Computed values

S1 Se1 Sn1 Zn1 (space group P6$_{3}$mc, No. 186); MS0; calculated smallest direct gap: 1.233 eV
Ga2 Sr1 (space group P6/mmm, No. 191), +3% uniaxial strain parallel to [1-100]; LAK; density of states within about 0.2 eV of the Fermi level: 0.436 states/eV per atom; mean Fermi velocity: 5.494 10⁵ m/s; uniaxial stress, positive in tension: 3.017 GPa
Nb1 Ni3 (space group P6$_{3}$/mmc, No. 194); PBEsol; volume: 12 Å³ per atom [measured: Nb1 Ni3 (Pmmn): volume 12.44 Å³/atom (diffraction)]
C18H12 (space group C2/c); LDA (remark: doubtful: it includes the strain energy of another functional's geometry); formation energy: 0.0 eV per atom [measured: formation enthalpy 145 kJ/mol (298.15 K, combustion calorimetry)]
Ag1 Hf3 Mn2 (space group P4/mmm, No. 123), under 5 GPa; HSE06; calculated band gap: 0.0 eV
GeSe2 (space group I-42d), +2.4% biaxial strain in the (001) plane; rVV10 (remark: doubtful: it relaxed to a cell whose proportions differ from the given one's by over 8%); volume: 28 Å³ per atom
Bi1 Fe1 O4 (space group I4$_{1}$/a, No. 88), under 6 GPa; r2SCAN; net magnetic moment: 0.5 μB per atom
La2 Mn1 Ni3 Sn4 (space group P-4m2, No. 115); PBEsol+DMFT (remark: not the ground state); largest lasting moment of a d shell in the paramagnet: 3.507 μB; largest instantaneous moment of a d shell: 3.651 μB
BeAl2SiN4 (space group I-42m); PET-OMat-S (machine-learned potential); formation energy: -1.3 eV per atom
CrFe3Te4 (space group P-43m); CHGNet 0.3.0 (machine-learned potential); volume: 21 Å³ per atom
Li8 O8 Pb1 Sn1 (space group Amm2, No. 38), lattice parameters set to Li$_{8}$SnGeO$_{8}$ values; mBJ; mean electron effective mass: 0.82 electron masses
As3 B7 Sb4 (space group R3, No. 146); HSE06; calculated band gap: 1.5 eV